| Crystal | Symmetry | expt. | Theory | Mean atomic volume [Å³ per atom] |
|---|---|---|---|---|
| monoclinic strontium carbonate | #11 | SrCO3 (Pnma): volume = 12.95 Å³/atom (diffraction) | SevenNet-l3i5 (machine-learned potential) | 14.0 |
| triclinic YCuMo₂O₈ | #2 | YCuMo2O8 (Pbca): volume = 14.91 Å³/atom (diffraction) | r2SCAN | 12.7 |
| tetragonal KN3 | I4/mcm | volume = 16.62 Å³/atom (diffraction) | PET-OMat-S (machine-learned potential) | 17.4 |
| Au2Al | Cmc21 | - | PBEsol | 16.9 |
| Ce3UB3C5 | Pmm2 | - | r2SCAN | 12.8 |
| rhombohedral K₃Ag₃SbAs | #160 | - | LDA | 26.6 |
| orthorhombic Ir₆SnGe₂B₆ | #69 | - | PET-OMAD-S (machine-learned potential) | 11.9 |
| Ba3SnTe4 | Pmm2 | - | HSE06 | 41.7 |
| MnFe3 | P4/mmm | - | PET-OMat-S (machine-learned potential) | 11.2 |
| monoclinic Ag₂CdAlTe₄ | #5 | - | MACE-MPA-0 (machine-learned potential) | 33.5 |
| tetragonal HfZrTiNi | #139 | - | PBEsol | 17.4 |
| hexagonal Ta₃NbC₂N₂ | #187 | - | PBEsol | 11.0 |